Computed values

WMoC$_{2}$O$_{2}$ (Cm), uniaxial strain ∥ [010]: +2%
functional: PBE+D3(BJ)
lattice parameter a: 12.46 Å
unit-cell parameter b: 2.863 Å
unit-cell parameter c: 3.707 Å
crystallographic density D$_{x}$: 8.432 g cm⁻³
mean NN distance: 1.629 Å
minimum first-shell distance around W: 2.104 Å

Cd$_{2}$Zn$_{3}$Se$_{2}$Te$_{3}$ (R3m)
functional: PBEsol
volume: 29 Å3/atom

HfSi7C8 (P3m1)
functional: PBE
m$_{e}$*: 0.49 m_0

Al (aluminum) (Fm$\bar{3}$m)
functional: PET-OMAD-S (machine-learned potential)
volume: 16 Å3/atom
experiment: volume 16.60 Å³/atom (diffraction)

HfSiC$_{2}$ (P6$_{3}$mc)
functional: PET-OMat-S+D3(BJ) (machine-learned potential)
remark: without LO-TO splitting
highest optical phonon frequency at Γ: 812 1/cm

ordered In$_{0.5}$Al$_{0.5}$Sb (P3m1)
functional: PET-OMat-S (machine-learned potential)
G$_{Hill}$: 21.93 GPa
E$_{Hill}$: 56.15 GPa
c$_{11}$: 73.24 GPa
c$_{12}$: 30.43 GPa
c$_{13}$: 22.00 GPa
c$_{33}$: 87.62 GPa

GaAl$_{4}$BN$_{6}$ (P3m1)
functional: HSE06@PBE
calculated band gap: 4.8 eV

Ba2SnTaO6 (P4/mmm)
functional: LAK
remark: doubtful: it includes the strain energy of another functional's geometry
heat of formation: -2.9 eV atom⁻¹

Er$_{8}$CoGa$_{3}$ (P6$_{3}$mc)
functional: PBE
heat of formation: -0.4 eV atom⁻¹

BiSb$_{3}$Se$_{4}$Te$_{2}$ (Pm), under biaxial strain of +2.4% in the (001) plane
functional: r2SCAN+D3(BJ)
calculated direct band gap: 0.572 eV

ZrSiC2 (P63mc)
functional: PBEsol
crystallographic density D$_{x}$: 4.507 g cm⁻³
mean NN distance: 1.951 Å
lattice parameter a: 3.357 Å
unit-cell parameter c: 10.82 Å
average Zr-site bond length (4 nearest neighbors): 2.135 Å

CaHfAu$_{2}$Sn$_{4}$ (P4/mmm)
functional: PBE
remark: doubtful: it includes the strain energy of another functional's geometry
heat of formation: -0.3 eV atom⁻¹

HfWSiPd (Pmmm)
functional: PBE
lowest zone-center optical phonon frequency (negative if imaginary): 88.55 1/cm

HfPtS$_{4}$ (P2/m), under biaxial strain of +1.2% in the (100) plane
functional: rev-vdW-DF2
lattice parameter a: 5.676 Å
unit-cell parameter b: 3.651 Å
unit-cell parameter c: 5.981 Å
crystallographic density D$_{x}$: 6.727 g cm⁻³
mean NN distance: 2.458 Å
minimum first-shell distance around Pt: 2.433 Å

GaAl2As3 (P3m1), -1.2% biaxial strain in the (0001) plane
functional: r²SCAN
volume: 23 Å3/atom

Fe$_{5}$Co$_{2}$Pt$_{2}$Ni (P4/mmm)
functional: SevenNet-l3i5 (machine-learned potential)
remark: doubtful: it relaxed to a cell whose proportions differ from the given one's by over 8%
lowest zone-center optical phonon frequency (negative if imaginary): 35.70 1/cm